DFT results

At the rev-vdW-DF2 level, In2Te2S3 (C2/m) shows a theoretical smallest direct gap of 0.669 eV. According to GGA-PBEsol, Ca3SnSe4 (P4/mmm, #123) has a bulk modulus of 53 GPa. According to rev-vdW-DF2, Mo2TiS6 (P-31m, #162) has a volume of 17.7 Å³ per atom. At the MEAM (force field) level, VPd3 (Pm-3m) (+1% biaxial strain in the (001) plane) shows an energy relative to the unstrained cell of 1.563 meV/atom and a mean in-plane stress, positive in tension of 1.685 GPa. At the HSE level, iron diselenide (C2/m, #12) shows a volume of 17.2 Å³ per atom. In the lab, FeSe2 (Pnnm) shows a volume of 16.52 Å³/atom (198 K, diffraction). At the DFT-LDA level, In2Ga2Al3P7 (R3m, #160) (remark: doubtful: it includes the strain energy of another functional's geometry) shows a formation energy of -0.41 eV per atom. At the DFT-LDA level, Sn2TeO6 (P-31m) (remark: doubtful) shows an electron effective mass of 1.47 electron masses. According to AK13, MgSiO3 post-perovskite (Cmcm) (+1.2% uniaxial strain along [100]) (remark: doubtful) has a hole mass (harmonic mean over directions) of 1.293 m_e. At the EAM (force field) level, Co3Pt2PdNi2 (Pmmm, #47) (+2.4% strain applied along the [001] axis) shows a volume of 12.3 Å³ per atom. According to r²SCAN, Ca2Al3Ga5 (Amm2, #38) (biaxially strained by +3% in the (010) plane) has a lattice constant a of 6.357 Å, a lattice constant b of 6.040 Å, a lattice constant c of 11.05 Å, a density of 3.989 g/cm³, a mean distance to the nearest neighbour of 2.739 Å and a shortest distance from Ga to its first shell of neighbours of 2.551 Å. According to WC, Ti5MoRu4 (P4/mmm) has a density of states within about 0.2 eV of the Fermi level of 0.548 states/eV per atom. At the r²SCAN level, CdHg3Te4 (I-42m, #121) (biaxially strained by -1% in the (100) plane) shows an energy relative to the unstrained cell of 0.799 meV/atom and a mean in-plane stress, positive in tension of -0.375 GPa. At the optB88-vdW level, Al2PoTe2 (Imm2, #44) shows a bulk modulus of 32 GPa. At the GGA-PBEsol level, BaMnFeP2O8 (R3, #146) (remark: not the ground state; doubtful: two programs disagree under PBEsol) shows a formation energy of -2.23 eV per atom. At the GGA-PBEsol level, TiRh (P4/mmm) (-1.5% uniaxial strain along [001]) shows a volume of 14.4 Å³ per atom. Experiment gives unstrained TiRh (P4/mmm) a volume of 14.60 Å³/atom (diffraction). At the r²SCAN level, Pt4Cu3AgAs8 (P-3m1, #164) shows a density of states within about 0.4 eV of the Fermi level of 0.384 states/eV per atom.